Simulation summary

Task: estimate the r²SCAN result for the (111) L12 Fe3Pd surface (8.6-Å-thick slab).
Answer: net moment 2.33 μB per atom

Task: estimate the HSE06 result for a neutral As vacancy (site 2 of 2) in Al6SbAs5 (P31m) (36-atom cell) (remark: doubtful).
Answer: calculated widest gap near the Fermi level 0.950 eV and net spin moment of the cell 1 μB

Task: estimate the r²SCAN result for v_Re^0 in rhenium nitride tetrachloride (I4) (24-atom supercell).
Answer: net spin moment of the cell 1 μB and largest spin moment on one atom 0.463 μB

Task: estimate the optB88-vdW result for the (10-10) gallium nitride surface (8.4-Å-thick slab).
Answer: ionization potential 5.80 eV
Experiment gives GaN (P63mc) an ionisation energy of 7.5 eV (p-type; sum of electron affinity and band gap).

Q: What does PBEsol give for Pb_Ag in Ag2MnSiO4 (P-3m1) (25% Pb-doped, at a (0001) biaxial strain of +3% (ordered structure's axes))?
A: The lattice constant a is 2.845 Å, the lattice constant c is 16.16 Å, the mean distance from the doped site to its 8 nearest neighbours is 2.956 Å and the change in volume per atom is 1.997 %.

Q: What does LDA give for Pb3Sn2SSe4 (R3m) (remark: doubtful: it includes the strain energy of another functional's geometry)?
A: The energy of formation is -0.45 eV per atom.

Task: estimate the PET-OMat-S+D3(BJ) (machine-learned potential) result for In3GaSe3S (Cm).
Answer: bulk modulus 29 GPa

Task: estimate the r2SCAN+rVV10 result for the (11-20) GaBN2 surface (P3m1) (7.2-Å-thick slab).
Answer: ionization potential 5.44 eV

Q: What does LDA give for P_Se in ScVSe2Te2 (P-6m2) (1 of 8 replaced)?
A: The density of states within about 0.4 eV of the Fermi level is 0.671 states/eV per atom, the net spin moment of the cell is 0.000 μB and the largest spin moment on one atom is 0.000 μB.

Q: What does PBE give for the (001) rocksalt rubidium chloride surface (13.1-Å-thick slab)?
A: The electron affinity is 1.14 eV.
Experiment gives RbCl (Fm-3m) an electron affinity of 0.5 eV (film, photoelectric yield with synchrotron radiation).

Q: What does RPBE give for the (100) surface of TiNbO4 (I-4m2) (3.9 Å film) (remark: doubtful: it includes the strain energy of another functional's geometry)?
A: The surface energy is 0.39 J/m².

Q: What does PBE+D3(BJ) give for a nanosheet of FeNbSe4 (Cm) (2-layer slab) (remark: doubtful)?
A: The cleavage energy is 0.53 J/m².

Task: estimate the LDA result for the (010) Nb2AsP surface (Imm2) (6.9-Å-thick slab) (remark: doubtful: it includes the strain energy of another functional's geometry).
Answer: surface energy 2.75 J/m²

Task: estimate the PBE result for a film, in (101) orientation, of Sr-122 (thickness of about 8 Å, with substitution of the outermost As by Bi).
Answer: net moment 0.83 μB per atom

Q: What does PET-OMat-S (machine-learned potential) give for the (100) In5P4Sb surface (I-4m2) (8.5-Å-thick slab)?
A: The surface energy is 0.48 J/m².

Q: What does PBE give for In2Al2GaAs4Sb (Cm)?
A: The volume is 27.4 Å³ per atom.

Task: estimate the HSE06 result for the (100) surface of Sr2ZrTiO6 (I4/m) (11.4 Å film).
Answer: calculated smallest direct gap 4.531 eV

Task: estimate the PBE result for the (001) NbIrGe surface (Pnma) (14.9-Å-thick slab).
Answer: mean distance to the nearest neighbour 2.555 Å, distance between the film's outermost nuclei 13.61 Å and shortest distance between two atoms 2.442 Å

Q: What does PBEsol give for the (010) CsCNO surface (Pnma) (9.6-Å-thick slab)?
A: The calculated band gap is 4.40 eV.

Task: estimate the HSE06@PBE result for P_O (next to 1 Al and 2 Ga) in GaAlO3 (Cm) (8.33% P doping) (remark: doubtful).
Answer: calculated widest gap near the Fermi level 1.667 eV
Experimentally, GaAlO3 (alloy, R-3c) has a band gap of 6.45 eV (film, XPS energy-loss onset).

Q: What does PBE give for the (100) surface of CGeSi4 (Imm2) (7.2 Å film)?
A: The work function is 4.70 eV.

Task: estimate the MACE-MPA-0+D3(BJ) (machine-learned potential) result for Sn2SiGeO8 (P1).
Answer: bulk modulus 26 GPa

Task: estimate the LDA result for the (010) Mg2Cu surface (Fddd) (6.7-Å-thick slab).
Answer: work function 3.95 eV

Q: What does PBEsol give for the (11-20) surface of MgZn3O4 (R3m) (6.5 Å film)?
A: The calculated smallest direct gap is 1.665 eV.
Experimentally, MgZn3O4 (alloy, P63mc) has a band gap of 3.83 eV (film, optical absorption).